pilsenite (Bi4Te3), Sr substituting for Bi (6-fold site), 1 in every 16 substituted
functional: vdW-DF-cx
remark: doubtful: it includes the strain energy of another functional's geometry
substitution energy: -2.59 eV

trigonal Ti3Al3Si2C4 [P-3m1, #164], neutral Al-on-Ti antisite defect (6-fold site), 48-atom simulation cell
functional: v2-sregTM
remark: doubtful: the cells may differ in a second way, such as a distortion that only some of them made, so their differences needn't come from the stated change
density of states within about 0.4 eV of the Fermi level: 0.243 states/eV per atom

tetragonal In4AlP4Sb(100) surface [I-4m2, #119], 8.4 Å slab
functional: HSE
computed band gap: 1.17 eV

orthorhombic europium trifluoride(010) surface, 10.5 Å slab
functional: HSE
computed band gap: 4.73 eV

trigonal Ba3LaTa2O9 [P-3m1, #164], Sb substituting for Ta, 1 in every 6 substituted
functional: PET-OMAD-S (machine-learned potential)
substitution energy: 2.29 eV

trigonal LaSc2NO2 [P-3m1, #164]
functional: SevenNet-l3i5 (machine-learned potential)
remark: without LO-TO splitting
highest zone-center phonon: 502 cm⁻¹

zincblende aluminum antimonide
functional: PET-MAD-S 1.6 (machine-learned potential)
bulk modulus: 51 GPa
observed: bulk modulus = 57.3 GPa (4-coordinated)

monoclinic CoZnO2 [Pc, #7]
functional: GGA-PBEsol
density of states within about 0.4 eV of the Fermi level: 0.458 states/eV per atom
largest spin moment on one atom: 2.137 μB

tetragonal Sc2MnS4 [I41/amd, #141]
functional: r2SCAN-L
remark: not the ground state
largest spin moment on one atom: 4.256 μB
observed: Sc2MnS4 (cubic spinel, Fd-3m): ordered moment = 5.27 μB (single crystal, for Mn, 1.38 K, single-crystal neutron diffraction refinement)

trigonal BaCaAg2Zn2(11-20) surface [P-3m1, #164], 4.7 Å slab
functional: GAM
computed band gap: 0.00 eV

cubic HfNH(110) surface [F-43m, #216], 5.2 Å slab
functional: HSE
surface energy: 1.64 J/m²

NaLi3Be4Sb4 [I4mm]
functional: PET-OMAD-S (machine-learned potential)
bulk modulus: 42 GPa

cubic KUO3 [Pm-3m, #221]
functional: HLE16
largest spin moment on one atom: 1.386 μB
observed: ordered moment = 0.2 μB (for U, roughly, at a low temperature, by neutron diffraction, on a powder)

monoclinic La3Y2ScTe6 [C2/m, #12], neutral Sc-on-La antisite defect (site 1 of 2), relative to the pure elements, supercell of 36 atoms
functional: TM
remark: doubtful: it includes the strain energy of another functional's geometry
formation energy: 1.56 eV

rhombohedral Ga6N5P [R3, #146]
functional: DD-RSH-CAM
computed widest gap near the Fermi level: 2.553 eV
computed gap between filled and empty levels: 2.553 eV

Co2Pt2Cu5 [Imm2]
functional: MACE-MPA-0 (machine-learned potential)
volume: 12.7 Å³ per atom

hexagonal Hf3Ti2In3(11-20) surface [P63/mcm, #193], 8.2 Å slab
functional: r²SCAN
density of states within about 0.2 eV of the Fermi level: 1.368 states/eV per atom

tetragonal BaMgPtGe2(100) surface [I-4m2, #119], 6.6 Å slab
functional: HSE03
density of states within about 0.2 eV of the Fermi level: 0.493 states/eV per atom

orthorhombic CdZn4S5(100) surface [Imm2, #44], 3.8 Å slab
functional: r2SCAN+D3(BJ)
electron affinity: 3.23 eV

monoclinic Ag6Zn6Sn [C2/m, #12], Ga substituting for Zn (site 1 of 2), 1 in every 12 substituted
functional: HSE
substitution energy: 0.07 eV

Sc2Cu2Bi [P4/mbm]
functional: r2SCAN+rVV10
density of states within about 0.4 eV of the Fermi level: 0.494 states/eV per atom

tetragonal BSi2As(110) surface [I-42d, #122], 9.0 Å slab
functional: TASK
work function: 4.52 eV

rhombohedral NaScS2(11-20) surface [R-3m, #166], 7.4 Å slab
functional: HISS
remark: doubtful: it includes the strain energy of another functional's geometry
surface energy: 0.83 J/m²

tetragonal Mo3Si4 [I4/mmm, #139], neutral Mo vacancy (10-fold site), 35-atom simulation cell
functional: r²SCAN
density of states within about 0.4 eV of the Fermi level: 0.291 states/eV per atom

orthorhombic LuNiAl2(001) surface [Cmcm, #63], 13.5 Å slab
functional: r²SCAN
density of states within about 0.2 eV of the Fermi level: 0.487 states/eV per atom

rhombohedral Nb6C3N [R3, #146], Ge substituting for C (site 1 of 3), 1 in every 12 substituted
functional: GGA-PBEsol
substitution energy: 3.45 eV

hexagonal Hf5Si3 [P63/mcm, #193]
functional: LAK
density of states within about 0.4 eV of the Fermi level: 0.442 states/eV per atom

TiHf5NbC7 [Cm]
functional: GGA-PBEsol
density of states within about 0.4 eV of the Fermi level: 0.205 states/eV per atom

tetragonal magnesium sulphate(100) surface [I-4, #82], 10.4 Å slab
functional: HSE
ionization energy: 9.47 eV

PdNiSn, (010)-cut slab, approximately 9 Å thick, indexed in the ordered unit cell, with Ag on the outermost Pd sites
functional: vdW-DF-cx
density of states within about 0.2 eV of the Fermi level: 0.438 states/eV per atom

Ti2NbCo2Al3 [Pmm2], neutral Nb-on-Al antisite (next to 4 Al, 2 Nb and 6 Ti), 32-atom cell, from the pure elements
functional: r2SCAN+rVV10
remark: doubtful: it includes the strain energy of another functional's geometry
formation energy: 0.64 eV

trigonal Hf4PtSe6Te4 [P3m1, #156], neutral Hf vacancy (site 4 of 4), relative to the pure elements, supercell of 45 atoms
functional: SevenNet-0 (machine-learned potential)
remark: doubtful: it includes the strain energy of another functional's geometry
formation energy: 3.72 eV